Calculated properties

Within HSE06@PBE, alpha-AlH3 (at 3 GPa) is found to have a calculated energy band gap of 3.80 eV. In the lab, AlH3 (R-3c) at ambient pressure shows an optical gap of 3.72 eV (powder, UV-vis diffuse reflectance absorption edge). Within PBE, NdOCl (Cmme, #67) is found to have a V/N of 18.6 A^3/atom. As measured, NdOCl (P4/nmm) has a volume of 18.25 Å³/atom (diffraction). Within PET-MAD-S 1.6 (machine-learned potential), In2ScAlN4 (I-42m, #121) is found to have an E_form of -0.89 eV per atom. MoSi3C4 (P3m1, #156) was studied in PBEsol, where its K0 equals 221 GPa. WReSe4 (P-6m2, #187) was studied in optB88-vdW (remark: without LO-TO splitting), where its highest optical phonon frequency at Γ equals 287 cm-1. Within PBE, a 2D form of WS2 is found to have an E_vac − E_VBM of 5.72 eV. Co3Ag3Sn2 (R3m) was studied in MACE-MPA-0 (machine-learned potential), where its Hill shear modulus equals 17.34 GPa, its VRH-averaged elastic modulus E equals 48.56 GPa, its C11 equals 118.0 GPa, its C12 equals 88.08 GPa, its C13 equals 61.47 GPa and its C33 equals 92.94 GPa. In3AlGaN5 (Cm, #8) was studied in PBEsol (remark: doubtful), where its directional harmonic mean hole mass ⟨1/mh*⟩⁻¹ equals 0.169 mₑ. Within r²SCAN, RuCo3NiSi10 (Cm) (+2% uniaxial strain along [010], other dimensions held) is found to have an average DOS within approximately ±0.4 eV of the Fermi level of 0.337 states/eV per atom, a strain energy Es of 4.499 meV/atom and an applied uniaxial stress (σ > 0 for tension) of 5.447 GPa. trigonal Te (P3121) (-0.8% biaxial strain in the (0001) plane) was studied in PBE+D3, where its calculated energy band gap equals 0.00 eV. In the lab, unstrained Te (P3121) shows a band gap of 0.33 eV. Within r²SCAN, cubic AgTaO3 is found to have a calculated energy band gap of 2.34 eV. Within PBE, Pb2FeNbO6 (P4/mmm, #123) (+2.4% biaxial strain in the (001) plane) (remark: not the ground state; doubtful) is found to have an average DOS within approximately ±0.2 eV of the Fermi level of 0.289 states/eV per atom. rock-salt YN (Fm-3m, #225) was studied in GW (G0W0@PBE), where its calculated energy band gap equals 0.64 eV. Experimentally, it has a band gap of 1.5 eV. Au was studied in PBEsol, where its average DOS within approximately ±0.2 eV of the Fermi level equals 0.285 states/eV per atom, its Fermi velocity averaged over the Fermi surface equals 13.35 10⁵ m/s, its Hill shear modulus equals 25.54 GPa, its VRH-averaged elastic modulus E equals 73.07 GPa, its C11 equals 193.8 GPa and its C12 equals 165.6 GPa. Measurements on it find a shear modulus of 27 GPa, a Young's modulus of 78 GPa (293 K), a C11 of 186 GPa (fcc, single crystal, 298 K) and a C12 of 162 GPa (cubic, 298 K). In4Te2SeS (P3m1, #156) (+3% biaxial strain in the (0001) plane) was studied in PBE+D3(BJ), where its (0001) out-of-plane strain equals -2.396 %. A sheet of PtAsF was studied in LDA (remark: doubtful), where its EA equals 4.49 eV. Al6P5As (R3) was studied in GFN1-xTB (tight binding) (remark: without LO-TO splitting), where its highest optical phonon frequency at Γ equals 387 cm-1. Within vdW-DF-cx, BiSbGa2Te6 (Pm, #6) (-2.25% uniaxial strain along [010]) is found to have an average DOS within approximately ±0.2 eV of the Fermi level of 0.359 states/eV per atom. SrTl (Pm-3m, #221) (+1.2% biaxial strain in the (001) plane) was studied in PBEsol, where its mass per unit volume equals 7.326 g cm⁻³, its mean nearest-neighbour distance equals 3.503 Å, its shortest Tl nearest-neighbour distance equals 3.503 Å, its largest Tl–ligand distance in the first coordination shell equals 3.503 Å and its (001) out-of-plane strain equals -0.818 %. MgO2 (Fm-3m) was studied in revTPSS, where its average DOS within approximately ±0.2 eV of the Fermi level equals 1.103 states/eV per atom and its Fermi velocity averaged over the Fermi surface equals 3.872 10⁵ m/s. Within PBEsol+D3, RbLaSn2O6 (P4/mmm) (+1.5% biaxial strain in the (100) plane) is found to have a calculated Eg (direct) of 1.587 eV. Within PBE, stishovite (SiO2) is found to have a Hill shear modulus of 201.6 GPa and a VRH-averaged elastic modulus E of 484.3 GPa. Experiment gives it a shear modulus of 220 GPa (stishovite (rutile structure), 298 K, isotropic average) and a Young's modulus of 536.16 GPa (stishovite, 298 K, isotropic aggregate average from single-crystal elastic constants). ZrSi2O6 (C2) was studied in GW (G0W0@PBE), where its calculated Eg (direct) equals 7.804 eV. LuAuGe (P63mc, #186) (+0.75% uniaxial strain along [11-20]) was studied in AM05, where its V/N equals 19.6 A^3/atom. As measured, unstrained LuAuGe (P63mc) has a volume of 19.68 Å³/atom (diffraction). Li4Fe4As3Bi (P4mm, #99) (spins alternating (100) planes) was studied in PBEsol, where its average DOS within approximately ±0.4 eV of the Fermi level equals 0.525 states/eV per atom, its largest on-site spin moment equals 1.471 μ_B and its energy relative to the ferromagnetically initialized state equals -59.16 meV per Fe atom. Zn4SiGe3N8 (P1, #1) (+2.4% uniaxial strain along [010]) was studied in r²SCAN, where its largest Si–ligand distance in the first coordination shell equals 1.789 Å and its average Poisson strain equals -0.580 %. Within r²SCAN, YScAlN3 (P3m1, #156) is found to have a me* of 0.31 mₑ. NaSi (C2/c, #15) (+0.8% biaxial strain in the (001) plane) was studied in SevenNet-l3i5+D3(BJ) (machine-learned potential), where its V/N equals 21.8 A^3/atom. When unstrained NaSi (C2/c) is measured, the volume is 24.23 Å³/atom (293 K, diffraction). Within PBE, V4CoP (P4/mcc, #124) is found to have an E_form of -0.39 eV per atom. YTlSSe (R3m, #160) was studied in PBE, where its mass per unit volume equals 5.991 g cm⁻³, its mean nearest-neighbour distance equals 2.919 Å, its cell parameter a equals 4.110 Å, its c-axis lattice parameter equals 22.98 Å and its Y-site bond length averaged over the 6 nearest neighbours equals 2.827 Å. Within PBEsol, Hf2GeSiO8 (I-4, #82) is found to have a cell parameter a of 4.779 Å, a c-axis lattice parameter of 10.40 Å, a mass per unit volume of 8.185 g cm⁻³, a mean nearest-neighbour distance of 1.786 Å, a shortest Ge nearest-neighbour distance of 1.771 Å and a largest Ge–ligand distance in the first coordination shell of 1.771 Å. C15 ZrFe2 was studied in EAM (force field), where its polycrystalline longitudinal elastic wave velocity vl equals 6.481 km/s, its S-wave velocity of the polycrystalline material equals 3.521 km/s and its Debye temperature ΘD from the average sound velocity equals 489.1 K. Experiment gives it a longitudinal speed of sound of 5.674 km/s (polycrystal, 99.1% dense, ultrasonic), a transverse speed of sound of 3.142 km/s (polycrystal, 99.1% dense, ultrasonic) and a Debye temperature of 432 K (polycrystal, from elastic constants, from sound velocities).